DFT results

[PBE] (010) orthorhombic In3 P2 Sb1 surface (space group Imm2, #44), 19.3 Å film: electron affinity = 4.25 eV
[LDA] (11-20) rhombohedral C1 Ge1 Si2 surface (space group R3m, #160), 5.0 Å film: WF = 5.06 eV
[PBE] rock-salt InN (space group Fm-3m), (001) surface, 4.6 Å film: density of electronic states g(E) within roughly 0.2 eV on either side of the Fermi level = 0.098 states/eV per atom
[r2SCAN] orthorhombic NiGe (space group Pnma) (remark: doubtful: it includes the strain energy of another functional's geometry): E_form = -0.27 eV atom⁻¹
[PBE+D3(BJ)+U] half-Heusler lithium zinc arsenide: cell volume per atom = 16.4 Å³/atom
[PBE] cubic Co (cobalt) (space group Fm-3m, #225), (110) slab, 16.2 Å film: mean NN distance = 2.442 angstrom, slab thickness between the outermost nuclei = 14.73 angstrom, minimum distance between any two atoms = 2.373 angstrom
[LDA] zinc-blende AlP (space group F-43m), (110) surface, 3.8 Å film: mean NN distance = 2.276 angstrom, slab thickness between the outermost nuclei = 2.281 angstrom, minimum distance between any two atoms = 2.276 angstrom
[PET-OMAD-S (machine-learned potential)] HfSiC2 (space group P3m1): cell volume per atom = 13.0 Å³/atom
[PBE] B2 KCl (space group Pm-3m), (110) surface, 13.6 Å film: surface energy per unit area = 0.18 J m-2; vs observed: KCl (Fm-3m): surface energy 0.11 J/m² (298 K)
[PBE] (010) monoclinic ordered CdS0.75Se0.25 surface (space group Cm, #8), 4.2 Å film: electron affinity = 3.80 eV
[WC] (11-20) rhombohedral Au1 Ga1 S1 Te1 surface (space group R3m, #160), 8.5 Å film: ionisation energy = 5.32 eV
[r2SCAN+rVV10] tetragonal Ta-Mo compound Ta3Mo (space group P4/mmm, #123) (remark: doubtful: it includes the strain energy of another functional's geometry): alloy formation energy referenced to the Im-3m phases of molybdenum and tantalum = -71.91 meV/atom
[PBE] orthorhombic Cd7 Hg1 Se6 Te2 (space group Amm2, #38), selenium-site arsenic (site 4 of 4), 1 in 12 (remark: doubtful: it includes the strain energy of another functional's geometry): ΔE_sub = 1.92 eV
[PBEsol] hexagonal lanthanum oxysulfide: E_form = -3.23 eV atom⁻¹; vs observed: formation enthalpy -1724 kJ/mol (powder, average of compiled experimental values)
[WC] tetragonal titanium tungsten telluride (TiWTe8) (space group P422, #89), (100) slab, 12.9 Å film (remark: doubtful: it includes the strain energy of another functional's geometry): surface energy per unit area = 0.20 J m-2
[HSE06@PBE] Sb2S3 (space group C2/m): calculated electronic band gap = 1.41 eV; vs observed: Sb2S3 (orthorhombic): band gap 1.7 eV (0 K, approximate)